formula & space group & system & functional & remark & ω_max(Γ) [cm⁻¹] & experiment \\
\hline
Cd3ZnSe4 & Pm & - & Stillinger-Weber (force field) & without LO-TO splitting & 304 & - \\
hcp Co & P63/mmc & - & MEAM (force field) & without LO-TO splitting & 269 & - \\
ZrMgLi₂O₄ & I4̄m2, No. 119 & +0.8% uniaxial strain along [001] & r²SCAN & without LO-TO splitting & 544 & - \\
Ge₂ZrTiO₆ & Pmm2, No. 25 & - & MACE-MPA-0 (machine-learned potential) & without LO-TO splitting & 815 & - \\
In₂Sc₂YN₅ & Imm2, No. 44 & +2% biaxial strain in the (001) plane, other dimensions held & LDA & without LO-TO splitting & 583 & - \\
tetradymite-type Sb₂SeTe₂ & - & +3.6% uniaxial strain along [0001] & LDA & without LO-TO splitting & 183 & unstrained Sb2SeTe2 (rhombohedral tetradymite-type, R-3m): highest zone-centre phonon 168 cm⁻¹ (300 K, polarised micro-Raman) \\
CuBiSrS₃ & Cmcm, No. 63 & - & AM05 & without LO-TO splitting & 275 & - \\
AlGa₂ScO₆ & R3, No. 146 & - & PBEsol & without LO-TO splitting & 673 & - \\
CaPbO₂ & Pmma, No. 51 & - & PBE & without LO-TO splitting & 306 & - \\
PdHf2 & Fm-3m & - & PBEsol & without LO-TO splitting & 154 & - \\
Al₅Ag₂Co & P3̄m1, No. 164 & - & EAM (force field) & doubtful: it relaxed to a cell whose proportions differ from the given one's by over 8%; without LO-TO splitting & 285 & - \\
GaAlSb2 & R3m & -1.2% biaxial strain in the (0001) plane & PBEsol & without LO-TO splitting & 321 & - \\
B₅AlP₄As₂ & Cm, No. 8 & - & GFN1-xTB (tight binding) & without LO-TO splitting & 725 & - \\
ZrSi (zirconium monosilicide) & Cmmm, No. 65 & on the lattice of TiSi & PET-OMat-S (machine-learned potential) & without LO-TO splitting & 444 & - \\
Si₂GeN₄ & P2₁/m, No. 11 & -1% uniaxial strain along [010] & PBEsol & without LO-TO splitting & 1016 & - \\
ZnHgSSe & R3m, No. 160 & at 1 GPa & PBE & without LO-TO splitting & 261 & - \\